Simulation summary

Measurements on NbPd3 (I4/mmm) find a volume of 15.01 Å³/atom (diffraction). HSE06 gives D022 NbPd3 [I4/mmm] a V/N of 15.1 Å3/atom.
r2SCAN+rVV10 predicts that AlHfS [P4/nmm, No. 129] has a V/N of 17.6 Å3/atom.
SevenNet-l3i5 (machine-learned potential) predicts that GaInMgO4 [R3m, No. 160] (biaxially strained by -1% in the (0001) plane) has a V/N of 11.9 Å3/atom.
r2SCAN gives NiCo3Nb2Si4 [C222, No. 21] a V/N of 12.6 Å3/atom.
MACE-MPA-0 (machine-learned potential) predicts that ordered Mg0.5Cd0.5O [R-3m, No. 166] has a V/N of 11.6 Å3/atom.
r2SCAN+SOC gives Zr2CTe [P6_3/mmc, No. 194] a V/N of 18.2 Å3/atom.
AM05 gives MgZn3O4 [P-43m] (at 4 GPa) a V/N of 11.6 Å3/atom.
Experiment gives CaSb2O6 (P-31m) a volume of 13.27 Å³/atom (294 K, diffraction). LDA gives calcium metaantimonate [C2/m, No. 12] a V/N of 13.9 Å3/atom.
HSE06 predicts that Fr2AsP2 [Fmmm, No. 69] has a V/N of 39.8 Å3/atom.
SOGGA11 predicts that MoNi2Si2 [P4/mbm] has a V/N of 12.5 Å3/atom.
PBEsol predicts that Zn2PdTi [Imm2, No. 44] has a V/N of 14.2 Å3/atom.
BEEF-vdW gives AlTi3Zr2 [R-3m, No. 166] a V/N of 19.1 Å3/atom.
EAM (force field) gives Mo4W5 [I4/mmm, No. 139] (under an applied pressure of 2.5 GPa) a V/N of 15.7 Å3/atom.
SG4 predicts that AlZnAuTi [Pmmm, No. 47] has a V/N of 15.3 Å3/atom.
PBEsol predicts that Zn3HgCsAs3 [Pmm2, No. 25] has a V/N of 23.7 Å3/atom.
In the lab, LiNbO2 (P63/mmc) shows a volume of 9.66 Å³/atom (diffraction). LDA predicts that LiNbO2 [P63/mmc] has a V/N of 9.1 Å3/atom.